DFT results

formula  space group  case  theory  result  experiment
Ti2WAl  P4/mmm  -  r2SCAN meta-GGA  a-axis lattice constant 3.249 Å; c lattice constant 6.101 Å; mass density 7.904 g/cc; nearest-neighbor distance averaged over all atoms 2.737 Å; mean Ti–neighbor distance (14 nearest neighbors) 2.940 Å  -
trigonal Sn2GeSi5  P3m1, #156  -  r2SCAN meta-GGA  a-axis lattice constant 4.051 Å; c lattice constant 13.44 Å; mass density 3.916 g/cc; nearest-neighbor distance averaged over all atoms 2.454 Å; shortest center-to-vertex distance in the Ge coordination polyhedron 2.413 Å; distance from germanium to the furthest atom in its first coordination sphere 2.464 Å  -
trigonal Sc3C2  P-3m1, #164  -  r2SCAN meta-GGA  a-axis lattice constant 3.366 Å; c lattice constant 8.483 Å; mass density 3.170 g/cc; nearest-neighbor distance averaged over all atoms 2.242 Å  -
InGaSb2  R3m  -  r2SCAN meta-GGA  a-axis lattice constant 4.486 Å; c lattice constant 44.10 Å; mass density 5.548 g/cc; nearest-neighbor distance averaged over all atoms 2.716 Å  -
CrAu4  C2/m  +3% biaxial strain in the (001) plane  DFT (PBEsol)  a-axis lattice constant 9.337 Å; b lattice parameter 4.097 Å; c lattice constant 6.445 Å; mass density 16.56 g/cc; nearest-neighbor distance averaged over all atoms 2.802 Å; shortest center-to-vertex distance in the Cr coordination polyhedron 2.798 Å  -
wolframite-type magnesium tungstate  -  -0.8% (001) biaxial strain  r2SCAN meta-GGA  a-axis lattice constant 4.647 Å; b lattice parameter 5.641 Å; c lattice constant 4.949 Å; mass density 6.966 g/cc; nearest-neighbor distance averaged over all atoms 1.869 Å; shortest center-to-vertex distance in the Mg coordination polyhedron 2.043 Å  MgWO4 (wolframite, P2/c): a = 4.689, b = 5.675, c = 4.928 Å (powder x-ray diffraction, on the paper's own axes); unstrained MgWO4 (P2/c): density 6.89 g/cm³
Sn2Pb3Si3  Cmm2  -0.5% biaxial strain in the (001) plane  r2SCAN meta-GGA  a-axis lattice constant 8.732 Å; b lattice parameter 8.825 Å; c lattice constant 6.396 Å; mass density 6.356 g/cc; nearest-neighbor distance averaged over all atoms 2.592 Å; shortest center-to-vertex distance in the Si coordination polyhedron 2.441 Å  -
orthorhombic Y2ScInN4  Cmmm, #65  P = 7.5 GPa  r2SCAN meta-GGA  a-axis lattice constant 6.615 Å; b lattice parameter 9.401 Å; c lattice constant 3.331 Å; mass density 6.311 g/cc; nearest-neighbor distance averaged over all atoms 2.308 Å; shortest center-to-vertex distance in the Y coordination polyhedron 2.349 Å  -